Q: What does r2SCAN give for La3Si in Pnma?
A: The heat of formation is -0.45 eV/atom.

Q: What does the bands' velocities (r2SCAN, with PBEsol's spin-orbit correction) give for Sn₄KSe₈ in R3̄m, #166?
A: The unscreened plasma frequency (r2SCAN, spin-orbit corrected where applicable) is 2.11 eV.

Task: estimate the PBEsol result for CdMg₂O₃ in P3̄m1, #164.
Answer: cell volume per atom 10.6 Å³/atom

Task: estimate the r2SCAN with the gap of HSE06, with independent particles result for NbGdBa₂O₆ double perovskite in I4/m, #87.
Answer: film extinction coefficient at 365 nm 0.00 and index of refraction of the film at 365 nm 2.21

Q: What does r2SCAN give for SiSe in Pmna, #53?
A: The cell volume per atom is 27.9 Å³/atom.

Task: estimate the HSE06 result for HgZnSn2As4 in I-4.
Answer: theoretical min. direct gap 0.09 eV

Task: estimate the r2SCAN+rVV10 result for a (111)-oriented alpha-Li₂O surface.
Answer: γ_surf 0.76 J/m2

Q: What does AMSET without the carriers' screening of phonons (r2SCAN's bands fitted to HSE06's, with spin-orbit coupling) give for InLi₅S₄ in Pmmn, #59?
A: The μ_e (AMSET, 600 K) is 15 cm²/(V s), the maximum n-type power factor at 600 K (AMSET) is 1.7 μW/(cm K²), the thermoelectric power from AMSET for 10¹⁹ electrons/cm³ at 600 K is -256 μV/K, the peak dimensionless figure of merit for electron carriers at 600 K with an assumed phonon thermal conductivity κ_ph is 0.09, the electron mobility μ_e at 600 K along the second-highest-mobility axis (AMSET) is 16 cm²/(V s) and the inverse electron lifetime due to polar phonons in the impurity-free crystal at 600 K is 271.4 per ps.

Task: estimate the r2SCAN result for BiCo₆Y₁₂ in Im3̄, #204.
Answer: ratio of the second-largest to the largest principal plasma energy 1, solar-weighted absorptance of a planar surface 47 %, luminous transmittance in daylight (10 nm film) 22 %, plasmonic figure of merit −ε′/ε″ at 633 nm 0.00, R at 633 nm 50 % and absolute reflectance anisotropy between polarizations at 633 nm 0 points

Q: What does r2SCAN give for Ir₂LaGe₂ in P4/nmm, #129?
A: The plasma energy ħω_p (r2SCAN) is 3.84 eV, the r2SCAN resistivity of a square wire of width 8 nm at 300 K is 48.2 μΩ·cm, the phonon-limited resistivity at 77 K from the Ziman formula (r2SCAN) is 9.69 μΩ·cm, the Drude mean free time of electrons at 300 K from the r2SCAN functional is 6.7 fs, the r2SCAN phonon-limited TCR at 300 K is 0.349 % per K and the resistivity ratio of the least conductive to the most conductive direction at the r2SCAN level is 4.48.

Q: What does r2SCAN give for SnIn₆Mg₂ in P1̄, #2?
A: The calculated density is 6.26 g/cm3, the atomization energy per atom is 2.39 eV/atom and the density of states at the Fermi level is 0.40 per eV per atom.

Q: What does r2SCAN+U give for 2H-NiBaO₃?
A: The cell volume per atom is 13.2 Å³/atom.
As measured, it has a volume of 13.20 Å³/atom (diffraction).

Q: What does r2SCAN+rVV10 give for BiAgCs₂Cl₆ double perovskite in Fm3̄m, #225?
A: The cell volume per atom is 30.8 Å³/atom.
Experiment gives it a volume of 31.43 Å³/atom (293 K, diffraction).

Q: What does Meep, on r2SCAN give for Ti4ZnO2 in Cmcm (gap: HSE06, wavelength: 193, period: 100, width: 30, height: 150)?
A: The wire grid polarizer contrast ratio at 193 nm is 10.0 dB and the WGP transmission T (λ = 193 nm) is 22 %.

Q: What does isotropic Eliashberg theory in PBEsol give for Sn₂CaSr₂N₂ in P2₁/m, #11?
A: The isotropic Eliashberg T_c is 0.0 K.

Task: estimate the r2SCAN+rVV10 result for a (001)-oriented Al₁₀Si₂O₁₉ surface in Pm, #6.
Answer: γ_surf 1.39 J/m2

Q: What does HSE06 give for ScVO₈S₂ in P2₁/c, #14?
A: The cell volume per atom is 14.2 Å³/atom.

Q: What does G0W0 with spin-orbit coupling give for BaCa2(CO3)2F2 in Cmcm?
A: The theoretical energy band gap is 8.81 eV.

Q: What does PBEsol give for a (001)-oriented TbKTe₄ surface in P4/nbm, #125?
A: The work function is 1.39 eV.

Q: What does r2SCAN+rVV10 give for ScSI in Pmmn?
A: The cell volume per atom is 29.5 Å³/atom.

Task: estimate the r2SCAN with the gap of HSE06, with independent particles result for Sb₂Se₃ in Pnma, #62.
Answer: highest principal refractive index n_max (λ → ∞) 4.40 and WDD single-effective-oscillator energy E_o 2.8 eV

Q: What does the Boltzmann equation for a metal (on r2SCAN's electron-phonon coupling, with PBEsol's spin-orbit correction) give for Ta₃B₂ in P4/mbm, #127?
A: The electronic mean free path ℓ at T = 300 K from r²SCAN, with any spin–orbit coupling correction included is 16.9 nm, the ρ_ph(300 K) from r2SCAN with any SOC correction is 9.81 μΩ·cm, the line resistivity at 8 nm linewidth and 300 K (square cross-section, r2SCAN with any spin-orbit coupling correction) is 20.5 μΩ·cm, the Drude relaxation time at 300 K is 23.8 fs, the resistivity along the most resistive direction divided by that along the least resistive (r²SCAN, any spin-orbit correction included) is 1.77 and the minimum over directions of the phonon-limited resistivity ρ at 300 K (r2SCAN, with SOC correction if any) is 6.98 μΩ·cm.

Q: What does r2SCAN give for a (100)-oriented RuHoSi₂ surface in P2₁/m, #11?
A: The work function is 3.19 eV.

Q: What does HSE06 give for AgMg2AlS4 in Pmn21?
A: The heat of formation is -1.25 eV/atom.